Computed values

Formula  Symmetry  Case  Theory  Remark  Volume per atom [Å^3/atom]  experiment
Mo1 S4 Se4 W3  Pmm2  at 1 GPa  GFN1-xTB (tight binding)  doubtful: it relaxed to a cell whose proportions differ from the given one's by over 8%  17.7  -
C1 Ge1 O4  Cc  -  PW91  -  12.5  -
wurtzite cadmium telluride  -  -  DFT-PBE  -  36.5  CdTe (F-43m): volume 34.01 Å³/atom (diffraction)
gallium niobate  C2/m  +0.75% biaxial strain in the (010) plane  DFT-PBEsol  -  12.6  unstrained GaNbO4 (C2): volume 12.59 Å³/atom (diffraction)
PtCu2  P-3m1  -  DFT-PBE  -  13.4  -
InTe  C2/m  -  PBE+D3(BJ)  -  30.5  InTe (Fm-3m): volume 29.22 Å³/atom (diffraction)
Mg1 O6 Sc2 Si1  P-6m2  at 3 GPa  DFT-PBE  -  10.7  -
Mn1 Pd2 Pt2 Ru3  Pmmm  -  DFT-PBEsol  not the ground state  13.8  -
anatase titanium dioxide  -  started as anatase  DFT-PBEsol  -  11.3  volume 11.36 Å³/atom (diffraction)
orthorhombic gadolinium scandate  -  +2% biaxial strain in the (001) plane  MACE-MPA-0+D3(BJ) (machine-learned potential)  -  12.8  unstrained GdScO3 (Pnma): volume 12.47 Å³/atom (diffraction)
Ba2 O6 Pb1 Sn1  I4/m  at 6 GPa  DFT-r2SCAN  -  14.4  -
O4 Pt1 Rh1  Cmmm  +1.5% uniaxial strain along [010]  DFT-PBEsol  -  10.6  -
thorium titanate  C2/c  -  DFT-PBEsol  -  12.0  volume 12.07 Å³/atom (diffraction)
NbP  P63/mmc  started as NiAs type  AM05  -  15.4  -
GeSe  P63/mmc  -  DFT (LDA)  -  21.4  GeSe (Pnma): volume 22.57 Å³/atom (diffraction)
Al3 B1 N4  P-43m  -  DFT-PBEsol  -  9.3  -
PtNi3SiGe3  Pm  -0.8% biaxial strain in the (001) plane  DFT-PBEsol  -  13.5  -
ordered Ge0.1875Si0.8125  Cm  +1% uniaxial strain along [100]  SevenNet-0 (machine-learned potential)  -  21.0  -
In  Fm-3m  -  DFT-PBE  -  27.4  In (I4/mmm): volume 25.49 Å³/atom (diffraction)
As1 Mg3 P1  Pmm2  -3% biaxial strain in the (010) plane  SevenNet-l3i5 (machine-learned potential)  -  22.3  -
Al1 Ga2 Lu1 O6  R3  -  DFT-PBE  -  10.4  -
BST50  P4mm  -  DFT-PBEsol  -  12.3  -
Pb2MgH6  I4/mmm  -  DFT-r2SCAN  -  12.2  -
Al1 Ga2 O6 Sc1  R-3  R-3 order with 0% unlike pairs  DFT-PBE  -  10.2  -
Ba1 Cu1 F4  Cmc2_1  -  DFT-PBE  -  15.2  volume 14.46 Å³/atom (diffraction)
hexagonal La2O3  P-3m1  -2% uniaxial strain along [0001]  PBE+D3(BJ)  -  16.2  unstrained La2O3 (Ia-3): volume 18.62 Å³/atom (diffraction)
Cu1 Ni1  C2/m  -2.4% uniaxial strain along [010]  CHGNet 0.3.0 (machine-learned potential)  -  11.1  -
As1 B4 N3  Pmm2  +0.5% biaxial strain in the (100) plane  GFN1-xTB (tight binding)  -  7.7  -
AgAl  R-3m  +2.4% biaxial strain in the (0001) plane  RPBE  -  18.0  -
ordered Ga0.5Al1.5O3  Cm  -0.75% biaxial strain in the (001) plane  DFT-PBEsol  -  9.7  -
Cs2 F6 Pd1  Fm-3m  -2% uniaxial strain along [111]  DFT-PBEsol  -  19.8  unstrained Cs2 F6 Pd1 (Fm-3m): volume 20.25 Å³/atom (diffraction)
hcp copper  P6_3/mmc  -  PET-MAD-S 1.6 (machine-learned potential)  -  11.5  Cu (Fm-3m): volume 11.81 Å³/atom (diffraction)